Computed values

HSE06@PBE run on MgZnSe2 [#166] finished: computed VBM–CBM gap = 1.10 eV
revTPSS run on HfAgTeSe [R3m], at 8 GPa finished: computed VBM–CBM gap = 0.00 eV
DFT-PBEsol run on HfSnO4 [#166] finished: computed VBM–CBM gap = 2.31 eV
DFT-PBE run on In2AlP3 [#156], +1% (11-20) biaxial strain finished: computed VBM–CBM gap = 0.90 eV
WC run on WCoGe2Si2 [#123] finished: computed VBM–CBM gap = 0.00 eV
DFT-HSE06 run on ScInAlN3 [#44], -1.5% strain applied along the [001] axis finished: computed VBM–CBM gap = 3.35 eV
HSE06@PBE run on vacancy-ordered double perovskite potassium bromoplatinate, -1.5% (001) biaxial strain finished: computed VBM–CBM gap = 1.67 eV
HSE06+D3(BJ) run on Mg2SiO4 (dimagnesium silicate) [#227], shear strain of +1.8% between the [001] and [110] directions finished: computed VBM–CBM gap = 6.57 eV [measured: unstrained Mg2SiO4 (forsterite, Pnma): band gap = 8.7 eV (300 K, normal-incidence specular reflectance)]
DFT-PBEsol run on CuAu-I AlInAs2, uniaxial strain ∥ [110]: +1.6%, transverse dimensions constant finished: computed VBM–CBM gap = 0.51 eV
HSE06@PBE run on SnO2 (stannic oxide) [#15] finished: computed VBM–CBM gap = 2.47 eV [measured: SnO2 (P42/mnm): band gap = 3.5 eV (n-type electrode)]
PBE0 run on HfS3 (hafnium trisulphide) [#11], +4.5% (001) biaxial strain finished: computed VBM–CBM gap = 2.90 eV [measured: unstrained HfS3 (monoclinic P2_1/m, P21/m): band gap = 2.45 eV (single crystal, UV-VIS absorption)]
DFT-PBEsol run on Ti3GeO8 [#6], -2% strain applied along the [010] axis finished: computed VBM–CBM gap = 3.01 eV